First-principles data

- tetragonal CoLaPtSi$_{2}$ (P4/nmm), ferromagnetic (100) sheets with alternating magnetization: DFT (r2SCAN) volume 17.3 Å³ per atom
- rhombohedral Cu$_{2}$MnPt$_{2}$ (R$\bar{3}$m): DFT-PBEsol (remark: not the ground state) lowest optical phonon at the zone centre (negative if imaginary) 47.24 cm⁻¹
- monoclinic La$_{5}$O$_{12}$V$_{2}$ (C2/m), FM spin arrangement: hybrid DFT (HSE06) magnetic moment 0.05 μB per atom
- orthorhombic AuO$_{7}$S$_{2}$Ta (Cmcm): rev-vdW-DF2 median energy of the optical transitions 6.551 eV
- tetragonal Ir$_{2}$PdSi$_{2}$ (P4/mbm): PET-OMat-S (machine-learned potential) shear modulus (Hill average) 74.47 GPa, Young's modulus (Hill average) 202.3 GPa, elastic constant C11 341.1 GPa, elastic constant C12 234.1 GPa, elastic constant C13 129.0 GPa, elastic constant C33 477.6 GPa
- rhombohedral HI$_{2}$Nd (R3m): HSE06+D3(BJ) (remark: not the ground state) magnetic moment 0.75 μB per atom
- UPtP2 (P4/nmm): DFT-PBEsol formation energy -0.77 eV per atom
- GeBi6Te10 (R-3m), -3.6% biaxial strain in the (0001) plane, other dimensions held: PET-MAD-S 1.6+D3(BJ) (machine-learned potential) energy relative to the unstrained cell 22.94 meV/atom, mean in-plane stress, positive in tension -3.328 GPa
- rhombohedral FeO$_{6}$Sc$_{2}$Sr (R$\bar{3}$): hybrid DFT (HSE06) formation energy -2.67 eV per atom
- cubic N$_{2}$O$_{6}$Zn (Pa$\bar{3}$), under uniaxial strain of -0.8% in the [110] direction: DFT-PBEsol density 2.995 g/cm³, mean distance to the nearest neighbour 1.353 Å, shortest distance from O to its first shell of neighbours 1.258 Å, longest distance from O to its first shell of neighbours 1.259 Å, mean transverse strain 0.286 %
- tetragonal Co$_{2}$Ge$_{3}$Zr (I4/mmm): DFT-PBEsol volume 14.9 Å³ per atom
- monoclinic NbSe$_{6}$Sn$_{2}$ (C2/m), P = 2 GPa: TM density of states within about 0.2 eV of the Fermi level 0.231 states/eV per atom
- rhombohedral Cd$_{6}$S$_{5}$Te (R3): WC electron effective mass 0.11 electron masses
- orthorhombic CoCu$_{8}$Ti$_{7}$ (Pmm2), under uniaxial strain of -3% in the [001] direction: WC density of states within about 0.4 eV of the Fermi level 0.703 states/eV per atom
- tetragonal AuBr$_{2}$Cs (P4/nmm): HSE12s volume 35.9 Å³ per atom
- monoclinic ordered Na$_{0.5}$Li$_{0.5}$VSe$_{1.5}$S$_{0.5}$ (C2/m), (001) in-plane biaxial strain of +3%, no out-of-plane cell relaxation: hybrid DFT (HSE06) electron effective mass 0.51 electron masses
- Ca2Cu2AsSb (P-6m2): DFT (r2SCAN) volume 21.7 Å³ per atom
- hexagonal AlB$_{2}$ (aluminum diboride) (P6/mmm), under uniaxial strain of -2% in the [1$\bar{1}$00] direction: MS1 volume 8.5 Å³ per atom
- cubic hafnium(IV) nitride (I$\bar{4}$3d), under uniaxial strain of -2.4% in the [111] direction: DFT-PBEsol volume 10.4 Å³ per atom; vs lab value: unstrained Hf3N4 (I-43d): volume 10.75 Å³/atom (diffraction)
- orthorhombic LaGaO$_{3}$ (lanthanum gallate) (Imma): hybrid DFT (HSE06) theoretical band gap 5.22 eV; vs lab value: LaGaO3 (orthorhombic perovskite, Pnma): band gap 4.4 eV
- tetragonal Ir$_{4}$Ni$_{3}$V (I4/mmm): DFT-PBEsol bulk modulus 306 GPa
- monoclinic ordered Sr$_{0.5}$Ca$_{0.5}$PdSn$_{2}$Si (C2): PET-OMAD-S (machine-learned potential) (remark: doubtful: it relaxed to a cell whose proportions differ from the given one's by over 8%) lowest optical phonon at the zone centre (negative if imaginary) -61.79 cm⁻¹
- hexagonal CoGeTi (P$\bar{6}$2m): DFT-PBEsol magnetic moment 0.04 μB per atom
- hexagonal ordered Ba$_{0.5}$Sr$_{0.5}$RuO$_{3}$ (P6$_{3}$/mmc), P = 2 GPa: DFT (r2SCAN) volume 12.9 Å³ per atom